Be2Ge2PAs3 (C2), point defect Pb_Ge, site fraction 1/8 by DFT-r2SCAN -> lattice parameter a 12.07 Å, b lattice parameter 5.391 Å, c-axis lattice parameter 5.385 Å, average of the 4 shortest interatomic distances from the doping site 2.613 Å, relative variation of the volume per atom 2.253 %
Co3Pt3Ni2 (Immm) by DFT-PBEsol -> lattice parameter a 3.628 Å, b lattice parameter 3.705 Å, c-axis lattice parameter 14.69 Å, mass density 14.79 g/cm^3, mean nearest-neighbor separation 2.547 Å, shortest interatomic distance 2.524 Å
ThPd2Ge2, (100) film, about 8 Å thick by DFT-PBEsol -> lattice parameter a 4.274 Å, b lattice parameter 10.12 Å, mean nearest-neighbor separation 2.598 Å, vertical distance between the top and bottom atoms 6.899 Å
V2Cr3 (I4/mmm) by DFT-r2SCAN -> lattice parameter a 2.878 Å, c-axis lattice parameter 14.46 Å
H-phase Ti2AlN, point defect Co_Ti, site fraction 1/16 by DFT-r2SCAN -> lattice parameter a 2.969 Å, c-axis lattice parameter 13.58 Å, average of the 3 shortest interatomic distances from the doping site 2.193 Å, relative variation of the volume per atom -0.843 %
MnGa2S4 (R3m) by rev-vdW-DF2 -> lattice parameter a 3.668 Å, c-axis lattice parameter 36.53 Å, mass density 3.777 g/cm^3, mean nearest-neighbor separation 2.325 Å, mean spacing of neighbouring layers 12.18 Å; vs expt.: MnGa2S4 (α, C2/c): density = 3.6 g/cm³ (X-ray density)
Ag2O3 (Fdd2), point defect Bi_Ag, site fraction 1/12 by DFT-r2SCAN -> lattice parameter a 10.78 Å, b lattice parameter 13.19 Å, c-axis lattice parameter 3.593 Å, average of the 4 shortest interatomic distances from the doping site 2.221 Å, relative variation of the volume per atom 1.671 %
Cd2Zn3S2Se3 (Imm2) by DFT-r2SCAN -> lattice parameter a 4.029 Å, b lattice parameter 4.047 Å, c-axis lattice parameter 29.01 Å
ZrFeCoIn (F-43m), point defect Ta_Zr, 12.5% Ta doping by DFT-r2SCAN -> lattice parameter a 6.200 Å, average of the 8 shortest interatomic distances from the doping site 2.623 Å, relative variation of the volume per atom -0.802 %
Bi3Se4 (R-3m) by r2SCAN+D3(BJ) -> lattice parameter a 4.321 Å, c-axis lattice parameter 37.76 Å, mass density 7.692 g/cm^3, mean nearest-neighbor separation 2.903 Å, mean spacing of neighbouring layers 12.59 Å; vs expt.: a = 4.22, c = 40.4 Å (diffraction)
Nb4O5 (P42/nmc) by DFT-r2SCAN -> lattice parameter a 6.661 Å, c-axis lattice parameter 4.811 Å; vs expt.: a = 6.651, c = 4.814 Å (diffraction)
Rb2PdSSe (Cmc2_1) by DFT-HSE06 -> lattice parameter a 3.734 Å, b lattice parameter 12.40 Å, c-axis lattice parameter 12.55 Å, mass density 4.437 g/cm^3, mean nearest-neighbor separation 2.790 Å, shortest interatomic distance 2.399 Å
Sc3In (Pm-3m), Zn substituting for In, 1 in 8 by DFT-PBEsol -> lattice parameter a 4.448 Å, average of the 12 shortest interatomic distances from the doping site 3.097 Å, relative variation of the volume per atom -0.967 %
AgGaTe2 (R3m), S substituting for Te (next to 1 Ag and 3 Ga), 1 in 14 by DFT-r2SCAN -> lattice parameter a 4.437 Å, c-axis lattice parameter 21.54 Å, average of the 4 shortest interatomic distances from the doping site 2.523 Å, relative variation of the volume per atom -2.285 %
TiVRhGa (F-43m) by DFT-r2SCAN -> lattice parameter a 6.132 Å, mass density 7.819 g/cm^3, mean nearest-neighbor separation 2.655 Å, shortest interatomic distance 2.655 Å
Y4SbAsSe2 (P2/m), point defect Ge_Sb, site fraction 1/4 by DFT-r2SCAN -> lattice parameter a 7.188 Å, b lattice parameter 4.161 Å, c-axis lattice parameter 7.217 Å, average of the 6 shortest interatomic distances from the doping site 2.844 Å, relative variation of the volume per atom -0.880 %
MnHgTe2 (R-3m) by DFT-PBEsol -> lattice parameter a 3.800 Å, c-axis lattice parameter 23.65 Å, mass density 8.600 g/cm^3, mean nearest-neighbor separation 2.819 Å, shortest interatomic distance 2.670 Å
Cu2ZnGeS2Se2 (P1) by DFT-HSE06 -> lattice parameter a 5.456 Å, b lattice parameter 5.445 Å, c-axis lattice parameter 6.701 Å, mass density 4.950 g/cm^3, mean nearest-neighbor separation 2.312 Å, Se–neighbour distance averaged over the 4 closest atoms 2.434 Å
Ba2ZnO3 (C2/c), point defect Ca_Ba (site 1 of 2), site fraction 1/8 by DFT-r2SCAN -> lattice parameter a 5.831 Å, b lattice parameter 11.26 Å, c-axis lattice parameter 12.44 Å, average of the 6 shortest interatomic distances from the doping site 2.573 Å, relative variation of the volume per atom -2.474 %
Li2Sb (P-62c) by DFT-r2SCAN -> lattice parameter a 7.911 Å, c-axis lattice parameter 6.624 Å; vs expt.: a = 7.946, c = 6.527 Å (Mg2Ga type, X-ray diffraction)
VOF2 (P2_1/c), point defect N_O, site fraction 1/8 by DFT-r2SCAN -> lattice parameter a 5.265 Å, b lattice parameter 5.099 Å, c-axis lattice parameter 7.430 Å, mean separation between the doped site and its nearest neighbour (NN) 1.559 Å, relative variation of the volume per atom 1.076 %
L12 NbRu3, point defect Zr_Nb, 11.1% Zr doping by DFT-r2SCAN -> lattice parameter a 3.879 Å, average of the 12 shortest interatomic distances from the doping site 2.789 Å, relative variation of the volume per atom 0.577 %
Al2BP3 (Cm) by DFT-r2SCAN -> lattice parameter a 18.91 Å, b lattice parameter 3.622 Å, c-axis lattice parameter 6.411 Å
SrB2MnO6 (R-3) by DFT-r2SCAN -> lattice parameter a 4.792 Å, c-axis lattice parameter 16.35 Å
Sn3S4Se2, sheet by DFT-r2SCAN -> lattice parameter a 3.729 Å, b lattice parameter 19.33 Å, vertical distance between the top and bottom atoms 3.244 Å
Bi3InSe6 (Cm) by rVV10 -> lattice parameter a 7.242 Å, b lattice parameter 4.197 Å, c-axis lattice parameter 19.26 Å
La2Zr2O7 pyrochlore, point defect As_O (next to 4 La), site fraction 1/28 by DFT-HSE06 -> lattice parameter a 10.98 Å, average of the 4 shortest interatomic distances from the doping site 2.748 Å, relative variation of the volume per atom 5.572 %
D011 NiAl3, point defect Fe_Al (3-fold site), 2.08% Fe doping by DFT-PBEsol -> lattice parameter a 6.581 Å, b lattice parameter 7.294 Å, c-axis lattice parameter 4.759 Å, average of the 3 shortest interatomic distances from the doping site 2.527 Å, relative variation of the volume per atom -0.580 %
SrMg2PtGe (I4mm), In substituting for Mg, 1 in 10 by DFT-r2SCAN -> lattice parameter a 4.452 Å, c-axis lattice parameter 11.37 Å, average of the 8 shortest interatomic distances from the doping site 2.961 Å, relative variation of the volume per atom 0.289 %
FeNbO4 (C2/m) by DFT-HSE06 (remark: not the ground state) -> lattice parameter a 12.54 Å, b lattice parameter 3.828 Å, c-axis lattice parameter 6.663 Å
YScIn2N4 (P4mm) by DFT-HSE06 -> lattice parameter a 3.326 Å, c-axis lattice parameter 9.228 Å, mass density 6.824 g/cm^3, mean nearest-neighbor separation 2.258 Å, shortest interatomic distance 2.223 Å
ZrW2O8 (Pmn21), F substituting for O (site 4 of 6), 1 in 32 by DFT-HSE06 -> lattice parameter a 5.920 Å, b lattice parameter 7.315 Å, c-axis lattice parameter 9.218 Å, mean separation between the doped site and its nearest neighbour (NN) 1.914 Å, relative variation of the volume per atom 0.364 %